Computed values

When a sheet of GaSbSe3 (in the unit cell of InSbSe3) is calculated with r2SCAN, the electronic DOS in a window of about ±0.2 eV centered on the Fermi energy is 0.298 states/eV per atom.

When SiSn (space group I-4m2, no. 119) is calculated with LAK, the mean atomic volume is 22.1 A^3/atom.

We ran PBEsol on Hf4AlN3 (space group P63/mmc, no. 194) and found that its unit cell dimension a is 3.165 Å, its c is 24.59 Å, its ρ is 12.19 g/cc, its mean distance to the closest neighbouring atom is 2.313 Å, its shortest center-to-vertex distance in the Hf coordination polyhedron is 2.214 Å and its maximum first-shell bond length around hafnium is 2.266 Å.

We ran PBEsol on YFeO3 (space group P63/mmc) (+3% biaxial strain in the (0001) plane) (remark: not the ground state) and found that its electronic DOS in a window of about ±0.2 eV centered on the Fermi energy is 0.475 states/eV per atom, its spin polarization around the Fermi energy is 21.08 %, its largest on-site spin moment is 3.035 μB, its E_strain is 10.28 meV/atom and its mean biaxial stress (tension positive) is 4.532 GPa.

When BaPbV2Se6 (space group P-6m2, no. 187) (external pressure of 4 GPa) is calculated with PBEsol, the magnetic moment is 0.14 μB per atom.

We ran PBEsol on sinoite (Si2N2O) (+1.2% (001) biaxial strain) and found that its maximum first-shell bond length around silicon is 1.744 Å and its lattice strain Δd/d0 of the (001) planes is -0.376 %.

We ran PBEsol on Sc2O3 (space group R3m, no. 160) (ε_[1-100] = +1%, uniaxial) and found that its ⟨ε⊥⟩ is -0.396 %.

When Ti4Mo2CN (space group P-3m1) is calculated with PBE, the mean atomic volume is 13.4 A^3/atom.

When Pb2ZrSnO6 (space group Pmm2, no. 25) is calculated with r2SCAN (remark: doubtful: it includes the strain energy of another functional's geometry), the heat of formation is -2.22 eV per atom.

When SrPbTi2O6 (space group P4/mmm) is calculated with SCAN, the heat of formation is -3.05 eV per atom.

When AgSn (space group Pm-3m, no. 221) is calculated with vdW-DF-C09, the mean atomic volume is 21.6 A^3/atom.

We ran PBEsol on NaVO2 (space group C2/m, no. 12) and found that its ρ is 4.396 g/cc, its mean distance to the closest neighbouring atom is 2.087 Å, its unit cell dimension a is 5.072 Å, its lattice parameter b is 2.905 Å, its c is 5.700 Å and its conventional-cell β is 107.6 degrees. When it is measured, a = 5.176, b = 3.008, c = 5.634 Å (powder, 91.5 K, diffraction, on the paper's own axes).